r2SCAN predicts that HgCs2SiSe4 in No. 70 has a crystal density of 4.61 g cm⁻³ and a cohesive energy per atom of 3.03 eV/atom.
r2SCAN gives HfBa2Si2O8 in No. 100 a theoretical E_g of 5.05 eV.
optB86b-vdW predicts that (NH4)3Pb3BiTe4F4 in P3m1 has an average volume per atom of 17.4 Å³ per atom.
r2SCAN predicts that K5Sr2O2 in P4/mmm has an average volume per atom of 50.7 Å³ per atom.
G₀W₀@r²SCAN predicts that AlB2-type molybdenum diboride has a τ_e at 2 eV (G₀W₀) of 4.0 fs, a G0W0 electron inelastic mean free path at 2 eV of 2.3 nm, a G0W0 electron inelastic mean free path at 5 eV of 1.2 nm, a τ_h at 2 eV (G₀W₀) of 5.1 fs and a hot-hole inelastic mean free path λ_h at 2 eV from one-shot GW of 3.8 nm.
r2SCAN gives AlNb6Ta in No. 25 a crystal density of 8.88 g cm⁻³, a formation energy with respect to competing phases of 26 meV/atom, a cohesive energy per atom of 6.35 eV/atom and a Fermi-level density of states of 0.89 per eV per atom.
r2SCAN predicts that RuKO3 in No. 194 has a heat of formation of -1.42 eV/atom.
r²SCAN, for the best-conducting or the mean polarisation predicts that Ga9Mg3O16 in No. 115 has a photon energy for an interband contribution of 1 to the imaginary permittivity (light polarized along the best-conducting direction or polarization-averaged) of 1.04 eV and a lowest plasmon energy (best-conducting or mean polarization) of 1.06 eV.
As measured, MoWSe2S2 (alloy, P63/mmc) has an optical gap of 1.74 eV (nanostructure, UV-Vis absorbance). HSE06+D3 gives MoWSe2S2 in No. 187 a theoretical E_g of 0.88 eV.
HSE06 predicts that aluminum monotelluride (AlTe) in No. 194 has a theoretical direct band gap of 2.47 eV and a theoretical E_gap with SO coupling of 1.39 eV.
r²SCAN+rVV10 gives Sc2CaSe4 in No. 10 a G-modulus of 35 GPa and a Young's modulus E of 86 GPa.
the bands' velocities (r²SCAN, with PBEsol's spin-orbit correction) gives TaSiAs in No. 129 (spin-orbit: if heavy) a plasma frequency (r2SCAN, with any SOC correction) of 2.23 eV.
r2SCAN predicts that CaGa2Ge2As2 in R-3m has a r2SCAN-calculated ε_inf of 13.34.
r2SCAN predicts that HfScTe3 in No. 44 has a heat of formation of -1.10 eV/atom.
HSE06 gives AgCu3P8 in No. 7 a theoretical E_g of 1.47 eV.
HSE06 predicts that VLa3O7 in No. 8 has a theoretical direct band gap of 4.04 eV.